Crystal; Symmetry; Case; Theory; Remark; Result; expt.
trigonal carbon dioxide; P3121, no. 152; 4 GPa; PBE; doubtful: it includes the strain energy of another functional's geometry; enthalpy relative to the P41212 structure 83.22 meV/atom; -
trigonal Cd2SSe; P3m1, no. 156; -; HSE06@PBE; -; computed smallest direct gap 1.505 eV; -
monoclinic Cu3Al5; Pm, no. 6; (001) biaxial strain, ε = -1.2%; PBE; -; "density of states within about 0.2 eV of the Fermi level 0.293 states/eV per atom; energy relative to the unstrained cell 2.307 meV/atom; mean in-plane stress, positive in tension -2.066 GPa"; -
trigonal Cd4Mg2S5Te; P3m1, no. 156; -; PET-MAD-S 1.6+D3(BJ) (machine-learned potential); -; "elastic constant C44 14.39 GPa; Poisson's ratio (Hill average) 0.367; longitudinal speed of sound in a polycrystal 4.292 km/s; transverse speed of sound in a polycrystal 1.969 km/s; elastic Debye temperature 224.2 K"; -
ZrS2; Pca21; +1.5% uniaxial strain along [100]; r2SCAN; -; computed band gap 1.20 eV; unstrained ZrS2 (C6, P-3m1): band gap 1.68 eV (indirect)
cubic Hf3ZrN4; Pm-3m, no. 221; -; LDA; -; density of states within about 0.2 eV of the Fermi level 0.309 states/eV per atom; -
monoclinic Zn5Ge3O8; Cm, no. 8; -; rVV10; -; density of states within about 0.4 eV of the Fermi level 0.062 states/eV per atom; -
monoclinic Co6Pd; C2/m, no. 12; (100) biaxial strain, ε = -3%; PBE; -; "density of states within about 0.2 eV of the Fermi level 1.040 states/eV per atom; spin polarisation near the Fermi level -68.93 %; largest spin moment on one atom 1.722 μB"; -
orthorhombic ScPb2TaO6; Amm2, no. 38; (010) plane strained biaxially by +3.6%, remaining dimensions unchanged; PBEsol; -; "mean distance to the nearest neighbour 2.043 Å; shortest distance from Sc to its first shell of neighbours 2.018 Å; longest distance from Sc to its first shell of neighbours 2.239 Å"; -
trigonal KEuPt2As2; P-3m1, no. 164; -; PET-OMat-S (machine-learned potential); without LO-TO splitting; top optical phonon 211 cm-1; -
orthorhombic TaVO5; Pmm2, no. 25; -; PBE; -; mean electron mass 2.38 m_e; -
Bi2TaPO8; Cm; -; PBE; -; computed band gap 2.74 eV; -
cubic Ga3AlN4; P-43m, no. 215; (110) biaxial strain, ε = +3%; LDA; -; "energy relative to the unstrained cell 25.66 meV/atom; mean in-plane stress, positive in tension 12.31 GPa"; -
RuNbO4; Cmmm; -; LDA (VWN); -; "density of states within about 0.2 eV of the Fermi level 0.658 states/eV per atom; spin polarisation near the Fermi level -37.37 %; largest spin moment on one atom 0.566 μB"; -
monoclinic RbTlBi2O4; C2, no. 5; uniaxially strained by +2% along [100], zero transverse strain; MACE-MPA-0 (machine-learned potential); -; "energy relative to the unstrained cell 1.499 meV/atom; uniaxial stress, positive in tension 0.605 GPa"; -
tetragonal LaNi2P2; I4/mmm, no. 139; -; PBEsol; -; lowest optical phonon at the zone centre (negative if imaginary) 97.90 cm⁻¹; -
orthorhombic HfZr2TiO8; C222, no. 21; (001) biaxial strain, ε = +2%; r2SCAN; -; "lattice constant a 5.686 Å; lattice constant b 10.62 Å; lattice constant c 5.446 Å; density 5.422 g/cm³; mean distance to the nearest neighbour 2.019 Å; shortest distance from Ti to its first shell of neighbours 1.969 Å"; -
antiperovskite Sc3BPb; -; [110]–[001] shear strain: +1.5%; PBE; -; "density of states within about 0.2 eV of the Fermi level 0.275 states/eV per atom; energy relative to the unstrained cell 0.849 meV/atom; shear stress 0.881 GPa"; -
LaYAl2O6; R32; +0.5% biaxial strain in the (0001) plane; MACE-MPA-0 (machine-learned potential); -; "energy relative to the unstrained cell 0.746 meV/atom; mean in-plane stress, positive in tension 2.199 GPa"; -
Heusler Co2MnGa; Fm-3m, no. 225; 8 GPa; PBEsol; -; volume 10.8 Å³/atom; -
tetragonal NaMgAs; P4/nmm, no. 129; ε_[100] = -0.5%, uniaxial; r2SCAN; -; computed band gap 1.69 eV; -
hexagonal Ge3Sb4; P63/m, no. 176; -; r2SCAN; -; volume 33.9 Å³/atom; -
cubic barium chloride; Fm-3m, no. 225; ε_[001] = +0.5%, uniaxial; PBE+D3(BJ); -; computed smallest direct gap 5.931 eV; -
monoclinic manganese phosphorus trisulfide; C2/m, no. 12; ε_[010] = +1.5%, uniaxial; r2SCAN+rVV10; -; "lattice constant a 5.998 Å; lattice constant b 10.60 Å; lattice constant c 6.749 Å; density 2.946 g/cm³; mean distance to the nearest neighbour 2.140 Å; shortest distance from S to its first shell of neighbours 2.025 Å"; MnPS3 (C2/m): a = 6.077, b = 10.524, c = 6.796 Å (on the paper's own axes)
monoclinic Cd2Mg3Se2Te3; Cm, no. 8; -; B3LYP; -; computed smallest direct gap 2.541 eV; -
ZrHfN2; P4/mmm; on the lattice of ZrTiN2; PBEsol; -; bulk modulus 387 GPa; -
Hf3TiN2; Amm2; -; PBEsol; -; longest distance from N to its first shell of neighbours 2.219 Å; -
cubic Fe3GaB; Pm-3m, no. 221; magnetic ordering: ferromagnetic; PBEsol; -; "density of states within about 0.4 eV of the Fermi level 0.892 states/eV per atom; spin polarisation near the Fermi level -53.79 %; largest spin moment on one atom 1.373 μB"; -
2H-molybdenum ditelluride; -; -; r2SCAN+rVV10; -; computed smallest direct gap 1.114 eV; smallest direct gap 1.06 eV (spectroscopic ellipsometry)
trigonal Li2PbMgAsPO8; P3, no. 143; -; PBEsol; -; energy of formation -2.11 eV/atom; -
monoclinic Nb2Se3; P21/m, no. 11; (001) plane strained biaxially by -1.5%, remaining dimensions unchanged; PBE; -; "density of states within about 0.2 eV of the Fermi level 0.458 states/eV per atom; energy relative to the unstrained cell 5.374 meV/atom; mean in-plane stress, positive in tension -2.696 GPa"; -
trigonal Ti2NbCN2; P3m1, no. 156; -; PBEsol; -; volume 9.9 Å³/atom; -